Simulation summary

* In₃Al₂PAs₄ (Cm, #8): DFT-HSE06 theoretical max. energy gap near E_F 1.113 eV, theoretical occupied-unoccupied gap 1.113 eV
* t-tellurium: MACE-MPA-0 (machine-learned potential) (remark: doubtful: it relaxed to a cell whose proportions differ from the given one's by over 8%) volume per atom 32.6 Å3/atom; vs expt.: volume 34.00 Å³/atom (diffraction)
* Cd₂ZnSTe₂ (010) (Imm2, #44), 8.6 Å film: DFT (LDA) theoretical lowest direct bandgap 0.874 eV
* ordered Zr₀.₂₅Hf₀.₇₅O₂ (100) (Cmmm, #65), 10.3 Å film: HSE06@PBE E_vac − E_CBM 3.56 eV
* WC-type tantalum monocarbide (112̄0), 10.6 Å film: DFT-PBEsol work function 4.12 eV; vs expt.: TaC (Fm-3m): work function 3.7 eV (approximate, in vacuum)
* Ru₂ZnSi (110) (P4/mmm, #123), 4.1 Å film: WC (remark: doubtful: it includes the strain energy of another functional's geometry) surface energy per unit area 2.31 J m⁻²
* RbF (Fm-3m), (001) surface, 5.5 Å film: DFT (LDA) E_vac − E_CBM 0.97 eV
* PtSeS (P21/c): HSEsol theoretical bandgap energy 1.68 eV
* InGaSeTe (R3m, #160): PBE+D3(BJ) lowest zone-center optical phonon frequency (negative if imaginary) 40.78 cm-1
* rutile TiO2 (P42/mnm): PBE+U theoretical bandgap energy 2.25 eV; vs expt.: band gap 3.03 eV (rutile)
* ordered In₁.₅Al₀.₅O₃ (R3, #146), neutral In vacancy defect (VIn) (site 1 of 3), 40-atom cell: DFT-PBE average nearest-neighbor outward relaxation at the defect site 0.179 angstrom, maximum change in position of a host atom 0.389 angstrom
* TiNbO₄ (100) (Cmmm, #65), 9.9 Å film: PET-OMat-S (machine-learned potential) surface energy per unit area 0.78 J m⁻²
* In₂GaPAs₂ (Imm2, #44), Zn substitutional on In (ZnIn) (next to 4 As), 1 in 10: DFT-PBE ΔE_sub 0.44 eV
* α-beryllium iodide, B substitutional on Be (BBe), 10% B: PBE+D3(BJ) (remark: doubtful) net magnetic moment of the simulation cell (spin only) 1 Bohr magnetons
* rock-salt hafnium mononitride: DFT-PBE near-Fermi-level density of states (DOS, window half-width ≈ 0.2 eV) 0.304 states/eV per atom, average Fermi velocity 10.85 10⁵ m/s
* HfO2 (P42/nmc), (100) surface, 8.9 Å film: HSE06@PBE theoretical bandgap energy 4.87 eV; vs expt.: bulk HfO2 (amorphous): band gap 5.7 eV (electron energy loss spectroscopy)
* Hf3InN4 (Pm-3m): DFT-PBE unit-cell parameter a 4.609 angstrom
* PtPdGe₂ (Pmc2₁, #26): PET-OMat-S (machine-learned potential) arithmetic mean of the Voigt and Reuss shear moduli 46.40 GPa, polycrystalline Young's modulus (Hill) 124.6 GPa
* NaCl-type gallium(III) nitride (001), 8.5 Å film: DFT-HSE06 theoretical bandgap energy 1.28 eV; vs expt.: bulk GaN (P63mc): band gap 3.5 eV (bulk)
* KMgScN2 (P-4m2), In substituting for Mg, 1 in 8: DFT-PBEsol unit-cell parameter a 3.924 angstrom, c-axis lattice parameter 6.287 angstrom, average distance from the dopant site to its 4 nearest neighbors 2.191 angstrom, per-atom volume change ΔV/V_0 2.712 %
* periclase (magnesia), (001) slab, 4.2 Å film: PET-OMat-S (machine-learned potential) surface energy per unit area 0.89 J m⁻²; vs expt.: surface energy 1.2 J/m² ((001) face, extrapolated to 0 K)
* Co2NiSi6 (Immm), Cu substituting for Co, 12.5% Cu: DFT-PBE near-Fermi-level density of states (DOS, window half-width ≈ 0.4 eV) 0.204 states/eV per atom
* MgZrTiO₅ (Amm2, #38), N substitutional on O (NO) (next to 2 Mg and 2 Ti), 10% N: LAK net magnetic moment of the simulation cell (spin only) 1 Bohr magnetons, maximum spin magnetic moment on a single atom 0.573 Bohr magnetons
* orthorhombic chromium monoboride, Cu substitutional on Cr (CuCr), 1 in 12: DFT-r2SCAN unit-cell parameter a 2.922 angstrom, cell length b 7.772 angstrom, c-axis lattice parameter 2.908 angstrom, average distance from the dopant site to its 7 nearest neighbors 2.199 angstrom, per-atom volume change ΔV/V_0 0.547 %
* rock-salt ZrC (Fm-3m), O substituting for C, 1 in 16: MACE-MPA-0 (machine-learned potential) ΔE_sub -4.04 eV
* 2H-SnS2 (P-3m1), sheet, 3 layers: DFT (LDA) ionization potential 6.83 eV; vs expt.: SnS2 (P-3m1): ionisation energy 6.44 eV (single crystal, 300 K, slight surface contamination, possible band bending, XPS)
* α-lithium metaborate (010), 10.9 Å film: DFT-PBEsol theoretical bandgap energy 5.28 eV; vs expt.: bulk LiBO2 (P21/c): optical gap 7.56 eV (vacuum-UV transmission cutoff)
* VTaC₂ (P4/mmm, #123), W substitutional on vanadium (W_{V}), 12.5% W: DFT-PBE near-Fermi-level density of states (DOS, window half-width ≈ 0.4 eV) 0.493 states/eV per atom
* Ag (Fm-3m), (110) surface, 5.7 Å film: revPBE+D3(BJ) (remark: doubtful: it includes the strain energy of another functional's geometry) surface energy per unit area 1.94 J m⁻²; vs expt.: Ag (Fm-3m): mean surface energy 1.1 J/m² (solid-vapour, at the melting point)
* HfTiTe4 (P-3m1), neutral Ti-on-Te antisite (next to 3 Hf), 24-atom cell, from the pure elements: MACE-MPA-0 (machine-learned potential) (remark: doubtful: it includes the strain energy of another functional's geometry) formation energy E_f 2.78 eV
* Cu₂InAlO₄ (112̄0) (P3̄m1, #164), 7.7 Å film: DFT-PBEsol surface energy per unit area 0.86 J m⁻²
* ordered KCl₀.₅Br₀.₅ (112̄0) (R3̄m, #166), 9.0 Å film: DFT-PBEsol ionization potential 5.69 eV